neon (Ne) (Im-3m, #229) by LDA => m<sub>e</sub>* 0.72 m0 [lab value: Ne (solid, Fm-3m): electron mass 0.5 m_e (from Wannier series of Xe impurity, impurity exciton spectra)]
BaSr3Zr4O12 (Amm2) by HSE06 => calculated band gap 5.0 eV
ordered Ta<sub>0.5</sub>Nb<sub>0.5</sub>O<sub>2</sub> (Pmn2<sub>1</sub>, #31) by r2SCAN => mean atomic volume 12 A^3/atom
SiC<sub>2</sub>N<sub>4</sub> (Pn-3m, #224) by G0W0+BSE (remark: doubtful: the result may have an error that comes from the set-up or the analysis) => excitation energy of the lowest-lying bright excitonic state 5.341 eV, photon energy at which the absorption coefficient reaches 10 μm⁻¹ 5.210 eV, reflectance at 589 nm 6.062 %, refractive index at 589 nm 1.653
VPt<sub>3</sub> (I4/mmm, #139), same cell size and shape as VAg<sub>3</sub> by r2SCAN => density of states within about 0.2 eV of the Fermi energy 0.999 states/eV per atom, Fermi-surface average of v<sub>F</sub> 3.223 10⁵ m/s, near-E<sub>F</sub> spin polarization 51.73 %, largest single-site spin moment (m<sub>max</sub>) 1.921 μ_B, orbital magnetic moment of the most magnetic element 0.066 μ_B [lab value: unstrained VPt3 (phase not stated): ordered moment 1 μB (for V, 1.7 K, atomically ordered)]
Pb<sub>5</sub>CdSn<sub>2</sub>S<sub>8</sub> (Cm, #8) by LDA (remark: doubtful: it includes the strain energy of another functional's geometry) => E<sub>f</sub> -0.7 eV atom⁻¹
α-GeSe (Pnma), +1.5% uniaxial strain along [010], other dimensions held by TM (remark: doubtful) => hole conductivity effective mass (directional harmonic mean) 1.411 m0
Pb<sub>5</sub>S<sub>2</sub>Se<sub>2</sub>Te (C2/m, #12), uniaxial strain ε = -2.25% along [010] by GW (G0W0@HSE06) => calculated band gap 0.7 eV
Zr2TiS6 (P-31m), P-31m order with 33% unlike pairs by r²SCAN+rVV10 => E<sub>f</sub> -1.8 eV atom⁻¹
Tl<sub>2</sub>LiAgBr<sub>2</sub>Cl<sub>2</sub> (Pmm2, #25) by CAM-B3LYP => calculated minimum direct band gap 6.372 eV, median photon energy of the optical transitions 10.37 eV
Lu<sub>3</sub>CAs (Cmcm, #63) by HSE06 => E<sub>f</sub> -0.9 eV atom⁻¹
HfZnBi (I4/mmm, #139) by r²SCAN-L => density of states within about 0.2 eV of the Fermi energy 0.463 states/eV per atom
CsYMnCl6 (P312) by LDA => calculated band gap 2.2 eV
Ga<sub>5</sub>Al<sub>3</sub>Te<sub>3</sub>Se<sub>5</sub> (P3m1, #156), under 0.5 GPa pressure by HSE06+D3 => calculated minimum direct band gap 1.335 eV, hole conductivity effective mass (directional harmonic mean) 0.294 m0
CoCuAl (I4mm, #107) by PET-OMat-S (machine-learned potential) => mean atomic volume 12 A^3/atom
rock salt gallium(III) nitride (Fm-3m, #225) by SG4 => mean atomic volume 9 A^3/atom [lab value: GaN (P63mc): volume 11.52 Å³/atom (diffraction)]